Calculated properties

Calculations on ordered Zr0.5Ti0.5O2 (Cmmm) with r2SCAN + spin-orbit coupling yield a r2SCAN gap with the coupling of 2.51 eV. When Zr0.5Ti0.5O2 (alloy, Pbcn) is measured, the band gap is 3.65 eV (diffuse reflectance at room temperature).